DFT results

Crystal  Symmetry  Case  Functional  Result  measured
tetragonal ordered Ta0.5Nb0.5Mo  P4/mmm  W_Mo, 12.5% W-doped  DFT-r2SCAN  cell parameter a 3.221 Å; lattice parameter c 6.433 Å; ⟨dNN⟩ (dopant site, 8-fold coordination) 2.792 Å; per-atom volume change ΔV/V0 0.245 %  -
perovskite O3TiY  Pnma  -  DFT-r2SCAN  cell parameter a 5.709 Å; cell parameter along the b axis 7.595 Å; lattice parameter c 5.305 Å  a = 5.689, b = 7.609, c = 5.335 Å (293 K, diffraction, on the paper's own axes)
tetragonal manganese nitride (Mn3N2)  P4/mmm  Zn_Mn (5-fold site), on 1 of 24 sublattice sites  DFT-r2SCAN  cell parameter a 2.963 Å; lattice parameter c 12.06 Å; ⟨dNN⟩ (dopant site, 5-fold coordination) 2.197 Å; per-atom volume change ΔV/V0 0.140 %  -
hexagonal barium palladium silicide (BaPd6Si4)  P-6m2  In_Si (8-fold site), on 1 of 12 sublattice sites  DFT-r2SCAN  cell parameter a 7.163 Å; lattice parameter c 4.110 Å; ⟨dNN⟩ (dopant site, 8-fold coordination) 2.755 Å; per-atom volume change ΔV/V0 1.974 %  -
orthorhombic CaZnIn intermetallic  Pnma  -  DFT-r2SCAN  cell parameter a 7.447 Å; cell parameter along the b axis 4.680 Å; lattice parameter c 8.137 Å  -
tetragonal yttrium copper germanide (YCu6Ge2)  P4/mmm  -  DFT-r2SCAN  cell parameter a 4.028 Å; lattice parameter c 8.006 Å  -
orthorhombic zirconium niobium phosphide (ZrNb2P)  Cmcm  Ta_Nb, on 1 of 12 sublattice sites  DFT-r2SCAN  cell parameter a 3.537 Å; cell parameter along the b axis 9.975 Å; lattice parameter c 8.017 Å; ⟨dNN⟩ (dopant site, 11-fold coordination) 2.915 Å; per-atom volume change ΔV/V0 -0.112 %  -
TaPtSe2Te2  P-3m1  As substituting for Se, 1 in 8  r²SCAN+rVV10  cell parameter a 3.720 Å; lattice parameter c 12.03 Å; ⟨dNN⟩ (dopant site, 3-fold coordination) 2.495 Å; per-atom volume change ΔV/V0 -2.036 %  -